rhombohedral Ag$_{3}$TaSSe$_{3}$ in #160 by DFT-PBEsol -> mean electron effective mass 0.45 electron masses
cubic ScZnIn in #216 by optB88-vdW (remark: without LO-TO splitting) -> highest zone-center phonon frequency 222 cm⁻¹
tetragonal Cs$_{2}$ZnF$_{5}$ in #123, (001) plane strained biaxially by +1% by MACE-MPA-0 (machine-learned potential) -> lowest optical phonon at the zone centre (negative if imaginary) -61.53 cm⁻¹
monoclinic HfTiWSi$_{6}$ in #3 by DFT-PBEsol -> calculated band gap 0.00 eV
permingeatite (Cu$_{3}$SbSe$_{4}$) by DFT (LDA) -> volume 21.6 Å³ per atom [experiment: volume 22.59 Å³/atom (diffraction)]
DyMn2Si2 in I4/mmm by hybrid DFT (HSE06) -> calculated band gap 0.00 eV
Heusler MnCo$_{2}$Ti, lattice fixed to that of MnCo$_{2}$Sn by DFT (LDA) -> net magnetic moment 1.22 μB per atom
Mg2Zn3S3Te2 in R3m, +2% uniaxial strain along [1-100] by DFT (r2SCAN) -> volume 24.6 Å³ per atom
orthorhombic TaNi$_{5}$ in #65, -2.25% equibiaxial strain in (001), other strain components zero by DFT (r2SCAN) -> density of states within about 0.2 eV of the Fermi level 0.747 states/eV per atom, energy relative to the unstrained cell 19.95 meV/atom, mean in-plane stress, positive in tension -13.10 GPa
tetragonal Ca$_{3}$MgSc$_{2}$Ag$_{6}$ in #107 by r2SCAN+D3(BJ)-ATM -> density of states within about 0.4 eV of the Fermi level 0.613 states/eV per atom, energy of mixing from Ca2ScAg3 and Mg2ScAg3 in the P4/mmm structure 11.10 meV/atom
tetragonal Ti$_{3}$Mo$_{2}$Pt in #123 by HISS (remark: without LO-TO splitting) -> highest zone-center phonon frequency 315 cm⁻¹
hexagonal MgTa$_{3}$B$_{8}$ in #191 by PET-OMat-S (machine-learned potential) -> shear modulus (Hill average) 173.1 GPa, Young's modulus (Hill average) 419.3 GPa, elastic constant C11 564.6 GPa, elastic constant C12 63.59 GPa, elastic constant C13 142.7 GPa, elastic constant C33 368.0 GPa
trigonal InGaAlAs$_{3}$ in #156, +3% strain along [0001], no Poisson relaxation by r2SCAN+D3(BJ) -> energy relative to the unstrained cell 9.243 meV/atom, uniaxial stress, positive in tension 4.082 GPa
wurtzite GaP in P63mc, -0.75% biaxial strain in the (11-20) plane by GFN1-xTB (tight binding) -> energy relative to the unstrained cell 1.133 meV/atom, mean in-plane stress, positive in tension -1.085 GPa
trigonal CaNi$_{2}$InZn$_{2}$ in #164 by hybrid DFT (HSE06) (remark: without LO-TO splitting) -> highest zone-center phonon frequency 198 cm⁻¹
monoclinic LiO in #12 by DFT (r2SCAN) -> calculated band gap 3.28 eV [experiment: LiO (P63/mmc): optical gap 3.0 eV (powder, 295 K, UV/Vis diffuse reflectance)]
BeZnTe2 in P3m1, -1.5% biaxial strain in the (0001) plane by DFT-PBEsol -> energy relative to the unstrained cell 4.432 meV/atom, mean in-plane stress, positive in tension -1.881 GPa
monoclinic Co$_{2}$Fe in #15 by PBEsol+SOC -> net magnetic moment 1.85 μB per atom
tetragonal MgScNO in #123, pressure: 2.5 GPa by DFT (r2SCAN) -> lowest optical phonon at the zone centre (negative if imaginary) 259.9 cm⁻¹, mean lattice thermal conductivity at 300 K 29.71 W/(m K), lattice thermal conductivity across the c axis at 300 K 30.03 W/(m K), lattice thermal conductivity along the c axis at 300 K 29.07 W/(m K), mean lattice thermal conductivity at 300 K with a single isotope of each element 30.49 W/(m K)
tetragonal Fr$_{2}$RbH$_{3}$ in #139, (100) plane strained biaxially by -3% by HSEsol+SOC -> calculated smallest direct gap 2.792 eV
trigonal Fe$_{2}$Co$_{3}$Sn in #164, lattice fixed to that of Fe$_{2}$Co$_{3}$Ge by TM -> density of states within about 0.2 eV of the Fermi level 0.745 states/eV per atom, spin polarisation near the Fermi level -57.50 %, largest spin moment on one atom 2.774 μB
trigonal La$_{3}$Tl$_{2}$Ga in #164 by DFT-PBEsol (remark: doubtful: it relaxed to a cell whose proportions differ from the given one's by over 8%) -> volume 28.7 Å³ per atom
rhombohedral Be$_{3}$Hg$_{2}$SSe$_{4}$ in #160 by r2SCAN+SOC -> formation energy -0.58 eV per atom
CsRbK2ZnP2 in R3m by DFT-PBEsol -> hole mass (harmonic mean over directions) 1.425 m_e, shear modulus (Hill average) 6.89 GPa, Young's modulus (Hill average) 18.17 GPa, elastic constant C11 28.44 GPa, elastic constant C12 10.06 GPa
cubic Y$_{2}$PtCd in #225 by DFT-PBEsol -> elastic constant C44 31.33 GPa, Poisson's ratio (Hill average) 0.354, longitudinal speed of sound in a polycrystal 3.823 km/s, transverse speed of sound in a polycrystal 1.819 km/s, elastic Debye temperature 216.1 K
rhombohedral Sn$_{3}$SSe$_{5}$ in #146, shear strain of +3.6% between the [1$\bar{1}$00] and [11$\bar{2}$0] directions by MACE-MPA-0+D3(BJ) (machine-learned potential) -> lowest optical phonon at the zone centre (negative if imaginary) 59.50 cm⁻¹
tetragonal ZnSO$_{4}$ in #82 by DFT-PBEsol -> lowest optical phonon at the zone centre (negative if imaginary) 99.88 cm⁻¹
trigonal BaSr$_{2}$NbSn$_{2}$O$_{9}$ in #156 by hybrid DFT (HSE06) (remark: doubtful: a missing or small moment may come from starting with too little spin, or none) -> density of states within about 0.4 eV of the Fermi level 0.148 states/eV per atom
tetragonal ordered Sn$_{0.5}$Ge$_{0.5}$S$_{2}$ in #82, (100) plane strained biaxially by +3% by HSE06+BSE -> binding energy of the lowest direct exciton 0.420 eV, energy of the lowest bright exciton 2.933 eV, refractive index at 589 nm with excitons 2.569
Ga2AlP2Sb in P3m1 by MS2 -> calculated smallest direct gap 0.162 eV
SrCuO2 in P4/mmm, on the lattice of CaCuO2 by PBEsol+D4 -> density of states within about 0.2 eV of the Fermi level 0.173 states/eV per atom, mean Fermi velocity 6.789 10⁵ m/s, largest spin moment on one atom 0.000 μB
RbAuS in Cmcm by optB88-vdW -> volume 30.0 Å³ per atom [experiment: volume 29.63 Å³/atom (diffraction)]